| compound | space group | functional | remark | result | experiment |
|---|---|---|---|---|---|
| K2NaIrF6 | Fm-3m | G0W0 with the Bethe-Salpeter equation (from r2SCAN) | - | calculated optical gap by G0W0 and the Bethe-Salpeter equation 2.49 eV; energy of the lowest direct exciton by G0W0 and the Bethe-Salpeter equation 2.49 eV; calculated binding energy of the exciton that the optical gap counts 4.47 eV | - |
| Li2C2O4 | C2/m | G0W0 with the Bethe-Salpeter equation (from r2SCAN) | estimated for the indirect exciton, with the direct one at 4.00 eV | calculated optical gap by G0W0 and the Bethe-Salpeter equation 3.72 eV | - |
| CsAlS2 | P-43m | G0W0 with the Bethe-Salpeter equation (from r2SCAN) | - | calculated optical gap by G0W0 and the Bethe-Salpeter equation 4.64 eV; energy of the lowest direct exciton by G0W0 and the Bethe-Salpeter equation 4.64 eV; calculated binding energy of the exciton that the optical gap counts 0.85 eV | - |
| TlCaZrF7 | Cmcm | G0W0 with the Bethe-Salpeter equation (from r2SCAN) | - | calculated optical gap by G0W0 and the Bethe-Salpeter equation 7.38 eV; energy of the lowest direct exciton by G0W0 and the Bethe-Salpeter equation 7.46 eV; calculated binding energy of the exciton that the optical gap counts 1.47 eV | - |
| K2MgCdBr6 | Pmn21 | G0W0 with the Bethe-Salpeter equation (from r2SCAN) | - | calculated optical gap by G0W0 and the Bethe-Salpeter equation 5.06 eV; energy of the lowest direct exciton by G0W0 and the Bethe-Salpeter equation 5.09 eV; calculated binding energy of the exciton that the optical gap counts 0.62 eV | - |
| ordered In0.5Al0.5Cl2 | Pnma | G0W0 with the Bethe-Salpeter equation (from r2SCAN) | - | calculated optical gap by G0W0 and the Bethe-Salpeter equation 5.56 eV; energy of the lowest direct exciton by G0W0 and the Bethe-Salpeter equation 5.62 eV; calculated binding energy of the exciton that the optical gap counts 0.95 eV | - |
| rock-salt CaO | Fm-3m | G0W0 with the Bethe-Salpeter equation (from r2SCAN) | estimated for the indirect exciton, with the direct one at 6.34 eV | calculated optical gap by G0W0 and the Bethe-Salpeter equation 5.89 eV | band gap = 6.9 eV (rocksalt) |
| LiClO4 | Pnma | G0W0 with the Bethe-Salpeter equation (from r2SCAN) | - | calculated optical gap by G0W0 and the Bethe-Salpeter equation 8.09 eV; energy of the lowest direct exciton by G0W0 and the Bethe-Salpeter equation 8.13 eV; calculated binding energy of the exciton that the optical gap counts 2.41 eV | - |
| CsSnCl3 | R3m | G0W0 with the Wannier-Mott model (from r2SCAN) | with the Wannier-Mott model standing in for that equation | calculated optical gap by G0W0 and the Bethe-Salpeter equation 2.37 eV | CsSnCl3 (cubic perovskite, Pm-3m): band gap = 2.83 eV (powder, 300 K, UV-visible diffuse reflectance) |
| tetragonal SrZrO3 | - | G0W0 with the Bethe-Salpeter equation (from r2SCAN) | - | calculated optical gap by G0W0 and the Bethe-Salpeter equation 5.18 eV; energy of the lowest direct exciton by G0W0 and the Bethe-Salpeter equation 5.26 eV; calculated binding energy of the exciton that the optical gap counts 0.63 eV | - |
| LaNb3O6 | Cm | G0W0 with the Bethe-Salpeter equation (from r2SCAN) | estimated for the indirect exciton, with the direct one at 2.22 eV | calculated optical gap by G0W0 and the Bethe-Salpeter equation 1.91 eV | - |
| CaSiF6 | R-3 | G0W0 with the Bethe-Salpeter equation (from r2SCAN) | - | calculated optical gap by G0W0 and the Bethe-Salpeter equation 11.27 eV; energy of the lowest direct exciton by G0W0 and the Bethe-Salpeter equation 11.30 eV; calculated binding energy of the exciton that the optical gap counts 1.81 eV | - |
| KP4N7 | Pnma | G0W0 with the Bethe-Salpeter equation (from r2SCAN) | - | calculated optical gap by G0W0 and the Bethe-Salpeter equation 5.64 eV; energy of the lowest direct exciton by G0W0 and the Bethe-Salpeter equation 5.68 eV; calculated binding energy of the exciton that the optical gap counts 0.63 eV | - |
| La2NbSiN5 | Cc | G0W0 with the Wannier-Mott model (from r2SCAN) | with the binding by the Wannier-Mott model | calculated optical gap by G0W0 and the Bethe-Salpeter equation 1.42 eV | - |
| Mg2CoH5 | P4/nmm | G0W0 with the Bethe-Salpeter equation (from r2SCAN) | estimated for the indirect exciton, with the direct one at 2.13 eV | calculated optical gap by G0W0 and the Bethe-Salpeter equation 0.85 eV | band gap = 2.0 eV (empty Mg p-states to valence band edge, X-ray absorption and emission) |
| KMg2InCl6 | Pmn21 | G0W0 with the Bethe-Salpeter equation (from r2SCAN) | - | calculated optical gap by G0W0 and the Bethe-Salpeter equation 5.53 eV; energy of the lowest direct exciton by G0W0 and the Bethe-Salpeter equation 5.56 eV; calculated binding energy of the exciton that the optical gap counts 0.70 eV | - |
| KMgBr3 | R3m | G0W0 with the Bethe-Salpeter equation (from r2SCAN) | estimated for the indirect exciton, with the direct one at 5.59 eV | calculated optical gap by G0W0 and the Bethe-Salpeter equation 5.38 eV | - |
| MgAl2ZrN4 | I-4 | G0W0 with the Bethe-Salpeter equation (from r2SCAN) | - | calculated optical gap by G0W0 and the Bethe-Salpeter equation 4.38 eV; energy of the lowest direct exciton by G0W0 and the Bethe-Salpeter equation 4.47 eV; calculated binding energy of the exciton that the optical gap counts 0.35 eV | - |
| K3Mg2PCl4 | R-3m | G0W0 with the Wannier-Mott model (from r2SCAN) | with the Wannier-Mott model standing in for that equation, estimated for the indirect exciton, with the direct one at 4.06 eV | calculated optical gap by G0W0 and the Bethe-Salpeter equation 3.95 eV | - |
| BaB2O4 | P21/c | G0W0 with the Bethe-Salpeter equation (from r2SCAN) | - | calculated optical gap by G0W0 and the Bethe-Salpeter equation 7.15 eV; energy of the lowest direct exciton by G0W0 and the Bethe-Salpeter equation 7.21 eV; calculated binding energy of the exciton that the optical gap counts 1.31 eV | BaB2O4 (R3c): optical gap = 6.43 eV |
| vacancy-ordered double perovskite Rb2HfBr6 | - | G0W0 with the Bethe-Salpeter equation (from r2SCAN) | - | calculated optical gap by G0W0 and the Bethe-Salpeter equation 4.38 eV; energy of the lowest direct exciton by G0W0 and the Bethe-Salpeter equation 4.38 eV; calculated binding energy of the exciton that the optical gap counts 1.32 eV | - |
| RbLaO2 | R-3m | G0W0 with the Bethe-Salpeter equation (from r2SCAN) | - | calculated optical gap by G0W0 and the Bethe-Salpeter equation 4.86 eV; energy of the lowest direct exciton by G0W0 and the Bethe-Salpeter equation 4.86 eV; calculated binding energy of the exciton that the optical gap counts 0.57 eV | - |
| YInCl4 | C2/c | G0W0 with the Bethe-Salpeter equation (from r2SCAN) | estimated for the indirect exciton, with the direct one at 5.06 eV | calculated optical gap by G0W0 and the Bethe-Salpeter equation 4.97 eV | - |
| NaH2BS3O12 | P1 | G0W0 with the Bethe-Salpeter equation (from r2SCAN) | estimated for the indirect exciton, with the direct one at 8.69 eV | calculated optical gap by G0W0 and the Bethe-Salpeter equation 8.54 eV | - |